DFT results

compound & space group & system & measured & functional & remark & result \\
\hline
cubic perovskite strontium titanate & - & - & bulk modulus = 177 GPa (cubic perovskite, resonant ultrasound spectroscopy) & SevenNet-0 (machine-learned potential) & - & bulk modulus 167 GPa \\
zinc-blende InP & F-43m & +2.4% biaxial strain in the (110) plane, other dimensions held & unstrained InP (F-43m): band gap = 1.42 eV & HSE06 & - & calculated smallest direct gap 0.697 eV \\
rocksalt sodium fluoride & - & - & band gap = 11.6 eV (NaCl structure) & GGA-PBEsol & - & calculated band gap 6.18 eV \\
Ni2Cu3 & C2/m & -2.4% biaxial strain in the (001) plane & - & LDA & doubtful & density of states within about 0.2 eV of the Fermi level 0.754 states/eV per atom \\
TaNbP2 & P-6m2 & - & - & GGA-PBE & - & lowest optical phonon at the zone centre (negative if imaginary) 130.3 cm⁻¹ \\
cubic perovskite lead metastannate & - & - & - & GGA-PBE & - & bulk modulus 146 GPa \\
K6MnSe4 & #186 & ferromagnetic configuration & K6MnSe4 (P63mc): a = 10.263, c = 7.885 Å (diffraction) & GGA-PBEsol & - & lattice constant a 10.14 Å; lattice constant c 7.871 Å; density 2.866 g/cm³; mean distance to the nearest neighbour 2.931 Å \\
VTiCN & #123 & +2% uniaxial strain parallel to [001] & - & r²SCAN & - & density of states within about 0.2 eV of the Fermi level 0.529 states/eV per atom; mean Fermi velocity 4.976 10⁵ m/s \\
ordered Zr0.5Ti0.5Si0.75Ge0.25 & #6 & -1.2% (100) biaxial strain & - & PET-OMat-S (machine-learned potential) & - & energy relative to the unstrained cell 3.942 meV/atom; mean in-plane stress, positive in tension -3.135 GPa \\
BiTeF & #186 & - & - & GW (G₀W₀@PBE) & - & calculated band gap 1.51 eV \\
ordered ZnS0.5Se0.5 & #216 & - & - & AM05 & - & formation energy -0.70 eV/atom \\
ZrTaC2 & #166 & -1.2% uniaxial strain parallel to [0001] & - & rev-vdW-DF2 & - & density of states within about 0.2 eV of the Fermi level 0.276 states/eV per atom; mean Fermi velocity 7.360 10⁵ m/s; energy relative to the unstrained cell 2.425 meV/atom; uniaxial stress, positive in tension -5.421 GPa \\
ordered Mg0.75Zn0.25O & #65 & -3% (001) biaxial strain & - & r²SCAN & - & calculated smallest direct gap 4.474 eV \\
Au2SiP2 & #63 & - & - & GGA-PBEsol & - & density of states within about 0.2 eV of the Fermi level 0.322 states/eV per atom \\
Pr2Cr5Co6Ni6 & #166 & - & - & GGA-PBE & - & volume 13.1 Å³/atom \\
InBNP & #156 & - & - & LDA & - & volume 13.6 Å³/atom \\
HgIn2Se4 & I-4 & -0.75% biaxial strain in the (001) plane & - & GGA-PBE & - & lowest optical phonon at the zone centre (negative if imaginary) 43.46 cm⁻¹ \\
CaCu5-type lanthanum pentanickel & - & - & - & MS2 & - & density of states within about 0.2 eV of the Fermi level 0.662 states/eV per atom; spin polarisation near the Fermi level -51.83 %; largest spin moment on one atom 0.473 μB \\
ordered Na0.25Li0.75FeO2 & #2 & - & - & PBE+U & - & formation energy -1.91 eV/atom \\
Ge5Si9 & #160 & - & - & AM05 & doubtful: it includes the strain energy of another functional's geometry & formation energy 0.02 eV/atom \\
ordered Ba0.5Sr0.5Hf0.5Zr0.5O3 & #10 & P = 6 GPa & - & SCAN & - & mean electron effective mass 0.51 m_e \\
cubic diamond (carbon) & - & - & shear modulus = 534.3 GPa (diamond, Brillouin scattering), Young's modulus = 1000 GPa (diamond, type IIa), C11 = 1100 GPa (diamond), C12 = 125.2 GPa (cubic, 298 K), C44 = 577 GPa (cubic, single crystal) & GGA-PBE & - & shear modulus (Hill average) 517.7 GPa; Young's modulus (Hill average) 1110 GPa; elastic constant C11 1050 GPa; elastic constant C12 123.9 GPa; elastic constant C44 557.5 GPa \\
Sr2ScNbO6 & #38 & - & - & MACE-MPA-0 (machine-learned potential) & - & shear modulus (Hill average) 58.81 GPa; Young's modulus (Hill average) 152.2 GPa; Poisson's ratio (Hill average) 0.294; longitudinal speed of sound in a polycrystal 6.431 km/s; transverse speed of sound in a polycrystal 3.475 km/s; elastic Debye temperature 479.7 K \\
H2Sb2HfO6 & P-3m1 & - & - & PBE+D3(BJ) & doubtful & mean distance from the Hf site to its 6 nearest neighbours 2.070 Å \\
AlB3N4 & P-6m2 & at 8 GPa & - & PBE+D3(BJ) & - & change in volume -14.49 % \\
Hf2TiN3 & #164 & - & - & GGA-PBE & - & volume 11.0 Å³/atom \\
tantalum carbide & #160 & - & TaC (Fm-3m): volume = 11.04 Å³/atom (diffraction) & optB88-vdW & - & volume 13.1 Å³/atom \\
rock-salt SiC & Fm-3m & - & SiC (phase not stated): density = 3.22 g/cm³ (whisker) & GGA-PBE & - & density 3.995 g/cm³; mean distance to the nearest neighbour 2.027 Å; lattice constant a 4.055 Å; shortest distance from Si to another atom 2.027 Å \\
magnesium metagermanate & #155 & - & - & MACE-MPA-0+D3(BJ) (machine-learned potential) & - & lowest optical phonon at the zone centre (negative if imaginary) 206.9 cm⁻¹ \\
ordered Ba0.5Sr0.5HfO3 & #123 & -2% (001) biaxial strain & - & revTPSS & doubtful & hole mass (harmonic mean over directions) 1.196 m_e \\
ZrTi4N5 & R-3m & - & - & r²SCAN & - & density of states within about 0.2 eV of the Fermi level 0.415 states/eV per atom \\
zincblende cadmium sulfide & - & +1% (001) biaxial strain & CdS (F-43m): highest zone-centre phonon = 246 cm⁻¹ (film, 4.1 nm, 100 K, in situ resonant Raman) & GGA-PBE & without LO-TO splitting & highest zone-center phonon frequency 215 cm-1 \\